Simulation summary

Calculations on the Ga7BN8 (001) surface in Cm (terminated by GaBN2 over Ga2N2, from the bulk band edges) with DFT (r2SCAN) yield an ionization energy of 6.16 eV.
With r2SCAN+U, we obtain for the (110) surface of Rb2VO(P2O7) in P212121 (ending in O over RbO, from the bulk band edges) an ionization energy of 5.31 eV.
With r2SCAN+rVV10, we obtain for the ordered CuIn0.5Ga0.5Te2 (101) surface in I-42m (terminated by Te over Cu, from the bulk band edges) an ionization energy of 5.36 eV.
Calculations on the (010) surface of Cu2WO4 in P-1 (ending in half a plane of O over half a plane of O and CuW, from the bulk band edges) with hybrid DFT (HSE06) yield an ionization energy of 6.76 eV.
Calculations on the rocksalt MnTe (111) surface in Fm-3m (terminated by a half layer of Mn over Te, from the bulk band edges) with r2SCAN+rVV10 yield an ionization energy of 5.21 eV. Measurements on MnTe (P63mc) find an ionisation energy of 5 eV (film, UPS work function plus XPS valence-band maximum).
With r2SCAN+U, we obtain for the VBaAs2O8 (100) surface in P2_1/c (terminated by O over O, O and BaAs, from the bulk band edges) an ionization energy of 7.04 eV.
Calculations on the ordered CaSe0.8S0.2 (001) surface in Immm (terminated by a half layer of CaSe over CaSe, CaSe and CaS, from the bulk band edges) with hybrid DFT (HSE06) yield an ionization energy of 5.31 eV.
With hybrid DFT (HSE06), we obtain for the (101) surface of GeSiS4 in I-4 (ending in half a plane of S over S and Si, from the bulk band edges) an ionization energy of 8.43 eV.